Calculated properties

Within PBEsol, ZrIrCo (Imma) is found to have a volume of 15 Å³ per atom.

Measurements on KCdF3 (Pnma) find a volume of 16.13 Å³/atom (diffraction). Within PBEsol, cubic KCdF3 (Pm-3m) is found to have a volume of 17 Å³ per atom.

Within vdW-DF-cx, IrBa2O4 (#10) is found to have a total magnetic moment per atom of 0.1 μB/atom.

Within HSE12+SOC, AlZn3La12 (#123) is found to have a calculated electronic band gap of 0.0 eV.

Within PBEsol, PbZrSr2O6 (#53) (remark: doubtful) is found to have a static dielectric constant κ of 38.

Within PET-OMat-S (machine-learned potential), SrPd3Cu2 (P6/mmm) (remark: without LO-TO splitting) is found to have a top zone-centre optical mode of 246 cm-1.

PbIn2ZnAs4 (#121) was studied in PBEsol, where its bulk modulus equals 55 GPa.

Ta5Ti2 (#139) (under biaxial strain of -1.2% in the (100) plane) was studied in r2SCAN, where its average DOS within approximately ±0.2 eV of the Fermi level equals 1.587 states/eV per atom, its E(ε) − E(0) equals 2.981 meV/atom and its mean in-plane normal stress in the tension-positive convention equals -2.301 GPa.

Within PBEsol, GaYN2 (#164) (remark: without LO-TO splitting) is found to have a top zone-centre optical mode of 618 cm-1.

TiTa5Ge3 (R3) (+1.6% biaxial strain in the (0001) plane) was studied in PBEsol, where its average DOS within approximately ±0.2 eV of the Fermi level equals 0.464 states/eV per atom, its E(ε) − E(0) equals 4.357 meV/atom and its mean in-plane normal stress in the tension-positive convention equals 2.470 GPa.

δ-MoN (P63mc) was studied in PBEsol+DMFT, where its largest local d moment surviving at long times in the paramagnet equals 0.096 μB, its largest unscreened (instantaneous) d-shell local moment equals 1.652 μB and its quasiparticle mass renormalisation equals 1.116.

Within MACE-MPA-0 (machine-learned potential), Al2Rh3Mn (#123) (remark: not the ground state) is found to have a c44 of 114.5 GPa, a ν_VRH of 0.286, a polycrystalline longitudinal elastic wave velocity v_l of 6.193 km s⁻¹, a polycrystalline shear wave velocity of 3.388 km s⁻¹ and a Debye temperature (elastic) of 469.7 K.